With LDA, we obtain for AuCaMgSi2 [I-4m2] an energy of formation of -0.55 eV/atom.
Calculations on scheelite GeO4Zr (+3% biaxial strain in the (001) plane) with CHGNet 0.3.0 (machine-learned potential) yield a volume of 11.2 Å³/atom. Experimentally, unstrained GeO4Zr (I41/a) has a volume of 10.41 Å³/atom (diffraction).
With HSE, we obtain for As4BePb2Zn [I-4] an energy of formation of -0.10 eV/atom.
With PET-MAD-S 1.6 (machine-learned potential), we obtain for AgCa8Cd3 [P422] (on the lattice of Ca8Zn3Ag) (remark: without LO-TO splitting) a top optical phonon of 184 cm-1.